First-principles data

1. Ag2TiNbS4 [P6_3/mmc]: r2SCAN+rVV10 cell volume per atom 17.3 Å^3/atom
2. TiSi3 [Imma]: r2SCAN cell volume per atom 15.6 Å^3/atom
3. metaboric acid [P3_2]: r2SCAN+rVV10 cell volume per atom 6.6 Å^3/atom; vs expt.: HBO2 (P21/c): volume = 8.87 Å³/atom (diffraction)
4. Mo2Re2H3 [Pbam]: r2SCAN cell volume per atom 9.4 Å^3/atom
5. V8C7 [I41/amd], no spin: r2SCAN cell volume per atom 9.5 Å^3/atom
6. Mg3FeInN4 [C222_1]: r2SCAN cell volume per atom 12.9 Å^3/atom
7. Al2IrO6 [P321]: r2SCAN cell volume per atom 9.4 Å^3/atom
8. Ag3GaSiO5 [P-1]: r2SCAN cell volume per atom 13.4 Å^3/atom